Calculated properties

formula	symmetry	system	method	remark	result	expt.
Ta₂Nb₃VN₆	P3m1	P3m1 atomic arrangement with 5% mixed pairs	GGA-PBEsol	-	computed energy band gap 0.00 eV	-
cubic PbTiO₃	-	Pmmm initial structure	LDA	-	volume 11.7 A^3/atom	PbTiO3 (P4mm): volume 12.66 Å³/atom (90 K, diffraction)
Cd3SSeTe	P3m1	-	r²SCAN	without LO-TO splitting	highest-frequency Γ mode without LO–TO splitting 266 cm^-1	-
InGa2Sb2As	P3m1	-	GGA-PBEsol	-	volume 28.6 A^3/atom	-
Hf4NbN5	I4/mmm	-	PET-OMat-S (machine-learned potential)	-	ΔEf -1.65 eV atom⁻¹	-
Hf₄Ti₂CN₅	P-3m1	-	GGA-PBE	-	mean density of states in a window of roughly ±0.4 eV centred on EF 0.289 states/eV per atom	-
Al₄Sb₃P	P-43m	-	GGA-PBEsol	-	ΔEf -0.18 eV atom⁻¹	-
Ti₃C₂Ge MAX phase	-	-2% strain applied along the [1-100] axis	PET-OMAD-S (machine-learned potential)	-	strain energy 4.236 meV/atom; uniaxial tensile stress (negative in compression) -5.710 GPa	-
NbMoS4	-	sheet	GFN1-xTB (tight binding)	-	mean density of states in a window of roughly ±0.2 eV centred on EF 0.850 states/eV per atom	-
Ba₂CaFeO₄	Pmmm	-	SevenNet-0 (machine-learned potential)	-	wavenumber of the lowest-lying optical phonon at the Brillouin zone centre (negative if imaginary) -147.1 cm^-1	-
MgCdSTe	P3m1	-	GW (G₀W₀@PBE)	-	computed lowest direct band-gap energy E_dir 1.638 eV	-
RuTaO₄	Cmmm	P = 15 GPa	LDA	-	mean density of states in a window of roughly ±0.2 eV centred on EF 0.553 states/eV per atom	-